Computed values

Within DFT-PBE, ordered Na0.25Rb0.75H (C2) is found to have a ΔE relative to the Pmmm configuration of -6.801 meV/atom.

Within GFN1-xTB (tight binding), GeSiC2 (P-4m2) (-1.5% biaxial strain in the (001) plane) is found to have a m_e* of 0.38 mₑ.

Within DFT-PBEsol, titanium hydride (P4_2/mnm) is found to have a heat of formation of -0.35 eV per atom. Measurements on TiH2 (Fm-3m) find a formation enthalpy of -130.3 kJ/mol, or -0.4502 eV/atom (reaction calorimetry with H2 gas at 323 K).

Within GW (G0W0 from PBE), thortveitite-type magnesium pyroarsenate (biaxial ε_∥ = +2%, (001) plane) is found to have a calculated bandgap energy of 5.50 eV.

Within DFT-PBE, Ag1 Sb1 (P6_3/mmc) is found to have a mean density of states in a window of roughly ±0.2 eV centred on E_F of 0.427 states/eV per atom and a mean magnitude of the group velocity on the Fermi surface of 8.092 10⁵ m/s.

ordered ZnS0.5Te0.5 (R3m) was studied in DFT-PBEsol, where its lowest zone-centre optic mode frequency (negative when imaginary) equals 48.20 cm-1.

Sr3VCr2O9 (P63/mmc) was studied in PBE+U, where its heat of formation equals -2.72 eV per atom.

Within CHGNet 0.3.0 (machine-learned potential), Al1 Fe1 La2 O6 (R-3) (remark: without LO-TO splitting) is found to have a highest optical phonon frequency at Γ of 737 cm-1.